Compound & Symmetry & Case & Functional & Remark & Result & experiment \\
\hline
Ti$_4$InSiN$_2$ & P$\bar{6}$m2 & - & LDA & - & formation enthalpy -1.43 eV atom⁻¹ & - \\
Y2ZnIn & P4/mmm & -1.2% uniaxial strain along [001] & HSE06 & without LO-TO splitting & top zone-centre optical mode 160 1/cm & - \\
Ba2SrZr3O9 & P3m1 & on the lattice of Ba2SrTi3O9 & HSE06+BSE & - & BSE refractive index at 589 nm 2.135 & - \\
3R-tungsten(IV) sulfide & - & -0.5% uniaxial strain along [11-20] & HSE06+D3(BJ) & - & calculated E$_g$ (direct) 2.366 eV & unstrained WS2 (3R, R3m): smallest direct gap 2.06 eV (77 K, A exciton transition energy, exciton binding not added) \\
LiBiOSe & P4/nmm & -1.5% biaxial strain in the (001) plane & r2SCAN & without LO-TO splitting & top zone-centre optical mode 488 1/cm & - \\
stannite BeCu$_2$SnS$_4$ & - & - & PBEsol & - & B$_0$ 84 GPa & - \\
Pb$_2$Zn$_3$S$_2$Se$_3$ & R3m & - & PBEsol & - & atomic volume 25.9 Å³/atom & - \\
CrMn$_2$Ni & Fm$\bar{3}$m & +2.4% biaxial strain in the (001) plane & PET-OMat-S (machine-learned potential) & - & atomic volume 12.5 Å³/atom & - \\
TiAu4Ag & C2/m & - & PBEsol & - & modulus of rigidity (Hill average) 41.56 GPa; Hill Young's modulus E$_H$ 114.8 GPa; Voigt-Reuss-Hill Poisson ratio ν$_{VRH}$ 0.381; polycrystalline P-wave velocity 3.721 km s⁻¹; speed of sound (shear waves, polycrystal) 1.630 km s⁻¹; elastic Debye temperature θ$_D$ 214.4 K & - \\
hexagonal cadmium(II) telluride & - & - & PBEsol & without LO-TO splitting & top zone-centre optical mode 143 1/cm & CdTe (F-43m): highest zone-centre phonon 141 cm⁻¹ (Raman scattering) \\
HgZn$_2$Se$_3$ & C2 & - & PET-OMat-S (machine-learned potential) & - & atomic volume 23.5 Å³/atom & - \\
InHBr & C2/m & - & PET-OMat-S (machine-learned potential) & - & atomic volume 34.3 Å³/atom & - \\